According to rSCAN, V<sub>2</sub>CSi [#166] (+2.25% equibiaxial strain in (0001)) (remark: doubtful: the average over energy may be far from the value at the Fermi level itself, and can even change the other way) has a density of states within about 0.2 eV of the Fermi level of 0.996 states/eV per atom.
At the mBJ level, lithium hexafluoroplatinate(IV) [#136] (+1% equibiaxial strain in (001)) (remark: doubtful) shows an electron effective mass of 2.95 m_e.
At the PBE+rVV10L level, a 2D sheet of ordered TiSe<sub>1.5</sub>S<sub>0.5</sub> (in-plane strain: +4.5%, biaxial) shows an electron affinity of 5.68 eV.
At the DFT (PBE) level, ordered W<sub>0.5</sub>Mo<sub>0.5</sub>Ru<sub>3</sub> [#187] (-2.25% uniaxial strain parallel to [1-100]) shows a volume of 14.1 Å³/atom.
At the DFT (PBEsol) level, WMn [#123] shows a formation energy of 0.11 eV/atom.
At the DFT (PBE) level, PdNi<sub>3</sub>Si<sub>4</sub> [#6] shows a calculated band gap of 0.00 eV.
According to DFT (PBEsol), rhombohedral FeF3 [R-3c] (+1.12% shear strain between [11-20] and [1-100]) (remark: doubtful) has an electron effective mass of 5.14 m_e.
Experimentally, GaSb (F-43m) has a bulk modulus of 56.5 GPa. According to DFT (PBE), gallium antimonide has a bulk modulus of 46 GPa.
According to r2SCAN meta-GGA, PtNi<sub>2</sub>Al<sub>3</sub> [#42] (+1.2% uniaxial strain parallel to [100]) has a density of states within about 0.2 eV of the Fermi level of 0.373 states/eV per atom, an energy relative to the unstrained cell of 1.254 meV/atom and a uniaxial stress, positive in tension of 2.571 GPa.
At the DFT (PBE) level, ordered Sc<sub>0.75</sub>In<sub>0.25</sub>N [#11] (+0.75% uniaxial strain parallel to [100]) shows a hole mass (harmonic mean over directions) of 0.577 m_e, an energy relative to the unstrained cell of 0.626 meV/atom and a uniaxial stress, positive in tension of 2.304 GPa.
At the PET-OMat-S (machine-learned potential) level, NbReS<sub>4</sub> [#187] (remark: doubtful: it includes the strain energy of another functional's geometry) shows a formation energy of -0.64 eV/atom.
According to Tersoff (force field), wurtzite BeO [P63mc] (-1.6% uniaxial strain along [0001]) has an energy relative to the unstrained cell of 2.926 meV/atom and a uniaxial stress, positive in tension of -7.937 GPa.
At the SevenNet-l3i5+D3(BJ) (machine-learned potential) level, strontium manganite [#20] (+3% equibiaxial strain in (001), other strain components zero) (remark: not the ground state) shows an energy relative to the unstrained cell of 17.06 meV/atom and a mean in-plane stress, positive in tension of 6.981 GPa.
According to DFT (PBE), ZrSi<sub>2</sub>O<sub>6</sub> [#5] has a volume of 16.4 Å³/atom.
At the DFT (PBEsol) level, Zr4CBi4 [I4/mmm] (remark: without LO-TO splitting) shows a highest zone-center phonon of 441 cm-1.
According to DFT (PBE), TiNb<sub>2</sub>N<sub>3</sub> [#12] (-3.6% equibiaxial strain in (001)) has a longest distance from Ti to its first shell of neighbours of 2.109 Å and a strain normal to the (001) plane of 3.767 %.
At the vdW-DF2 level, ordered WS<sub>1.5</sub>Se<sub>0.5</sub> [#6] shows a volume of 20.8 Å³/atom.
Measurements on unstrained TiO2 (Pbca) find a volume of 10.72 Å³/atom (diffraction). According to Buckingham (force field), brookite TiO2 [Pbca] (-0.5% uniaxial strain along [010]) has a volume of 10.6 Å³/atom.
At the DFT (PBEsol) level, 4H-GeC [P63mc] (+1% biaxial strain in the (0001) plane) (remark: without LO-TO splitting) shows a highest zone-center phonon of 763 cm-1.
At the rev-vdW-DF2 level, ordered Ge<sub>0.5</sub>Sn<sub>0.5</sub>Cl<sub>2</sub> [#12] (remark: doubtful) shows a hole mass (harmonic mean over directions) of 1.523 m_e.
In the lab, Si0.5Ge0.5 (diamond-type random alloy, Fd-3m) shows a highest zone-centre phonon of 490 cm⁻¹ (film, 300 K, Raman scattering). At the GFN1-xTB (tight binding) level, zinc-blende SiGe [F-43m] (+2.4% biaxial strain in the (110) plane) (remark: without LO-TO splitting) shows a highest zone-center phonon of 322 cm-1.
According to DFT (PBEsol), MgHgZn<sub>4</sub>S<sub>6</sub> [#160] has a calculated smallest direct gap of 1.091 eV.
Experiment gives LaScO3 (Pnma) a volume of 13.31 Å³/atom (diffraction). According to DFT (PBE), lanthanum scandate [#156] has a volume of 14.2 Å³/atom.
At the DFT (PBEsol) level, GaScO3 [R3m] (on the lattice of GaAlO3) shows a mean distance to the nearest neighbour of 1.888 Å and a mean distance from the Sc site to its 5 nearest neighbours of 1.912 Å.